First-principles data

Calculations on C₁₄H₁₄Cl₂CdN₂O (P-1, triclinic) with HSE06+D3 yield a theoretical density of 1.781 g/cm^3, an average distance from each atom to its closest neighbor of 1.251 Å, a unit-cell edge length a of 7.887 Å, a lattice constant b of 9.252 Å, a lattice constant c of 10.54 Å and a mean distance d_avg of the 5 nearest atoms from the Cd site of 2.452 Å. As measured, it has a = 8.076, b = 9.357, c = 10.544 Å (single crystal, 293 K, single-crystal X-ray diffraction, on the paper's own axes).

Calculations on RbLaSe₂ (R-3m, rhombohedral) with HSE yield a theoretical density of 4.639 g/cm^3, an average distance from each atom to its closest neighbor of 3.150 Å, a unit-cell edge length a of 4.455 Å, a lattice constant c of 23.88 Å and a mean distance d_avg of the 3 nearest atoms from the Se site of 3.033 Å. Experimentally, it has a = 4.431, c = 23.71 Å (153 K, X-ray diffraction).

Calculations on TiPt₇ (Fm-3m, cubic) with r²SCAN yield a theoretical density of 19.25 g/cm^3, an average distance from each atom to its closest neighbor of 2.783 Å, a unit-cell edge length a of 7.872 Å and a mean distance d_avg of the 12 nearest atoms from the Pt site of 2.783 Å.

Calculations on BaMoV₂O₈ (P-3m1, trigonal) with r²SCAN yield a theoretical density of 4.013 g/cm^3, an average distance from each atom to its closest neighbor of 1.824 Å, a unit-cell edge length a of 5.556 Å, a lattice constant c of 7.169 Å and a mean distance d_avg of the 6 nearest atoms from the Mo site of 1.972 Å.

Calculations on CsNa2CdF5 (Immm) with r²SCAN yield a theoretical density of 4.272 g/cm^3, an average distance from each atom to its closest neighbor of 2.303 Å, a unit-cell edge length a of 4.399 Å, a lattice constant b of 6.195 Å, a lattice constant c of 11.02 Å and a mean distance d_avg of the 7 nearest atoms from the Na site of 2.537 Å.

With r²SCAN, we obtain for CoCuAl₁₂ (R-3, rhombohedral) a theoretical density of 3.571 g/cm^3, an average distance from each atom to its closest neighbor of 2.680 Å, a unit-cell edge length a of 7.285 Å, a lattice constant c of 13.54 Å and a mean distance d_avg of the 12 nearest atoms from the Co site of 2.702 Å.

Calculations on HfCr₂N (Immm, orthorhombic) with r²SCAN yield a theoretical density of 9.124 g/cm^3, an average distance from each atom to its closest neighbor of 2.014 Å, a unit-cell edge length a of 4.255 Å, a lattice constant b of 5.896 Å and a lattice constant c of 8.604 Å.

Calculations on La₂Co₂CSi₂ (C2/m, monoclinic) with r²SCAN yield a theoretical density of 6.245 g/cm^3, an average distance from each atom to its closest neighbor of 2.192 Å, a unit-cell edge length a of 10.95 Å, a lattice constant b of 3.964 Å, a lattice constant c of 7.092 Å and a cell angle beta (conventional cell) of 126.8 °.